LaPdIn2Si (Imm2) was studied in HSE06, where its electronic density of states near the Fermi level (within about 0.2 eV) equals 0.196 states/eV per atom. When unstrained GaTe (C2/m) is measured, the volume is 29.94 Å³/atom (diffraction). Within LDA, NaCl-type gallium monotelluride ((001) in-plane biaxial strain of +1.5%) is found to have a volume per atom of 25 Å3/atom. Cd1 Pb1 S2 (R-3m) was studied in GW (G0W0@PBEsol), where its calculated E_g equals 1.4 eV. Within r2SCAN+D3(BJ), CdHg5Se2Te4 (Cm) (at 3 GPa) is found to have a volume per atom of 31 Å3/atom. I1 K1 O6 Pt1 (P312) ((11-20) in-plane biaxial strain of -0.75%) was studied in r2SCAN, where its strain along the (11-20) plane normal equals 0.494 %. Within PBEsol, Cs1 Pb1 Rb1 S4 Th1 (P2/m) is found to have a v_L (polycrystal) of 3.577 km/s, a polycrystalline shear wave velocity of 2.001 km/s and a Debye characteristic temperature from elastic data of 213.1 K. Within PET-OMAD-S (machine-learned potential), Ag1 Ga1 Mg2 Te4 (I-42m) (+1.5% [001] uniaxial strain) is found to have an energy difference ΔE with respect to the unstrained lattice of 0.640 meV per atom and a tension-positive uniaxial stress of 0.427 GPa. HfSnS2Te2 (P3m1) was studied in rVV10, where its elastic stiffness coefficient c33 equals 30.81 GPa, its elastic stiffness coefficient c44 equals 7.64 GPa and its ν_H equals 0.329.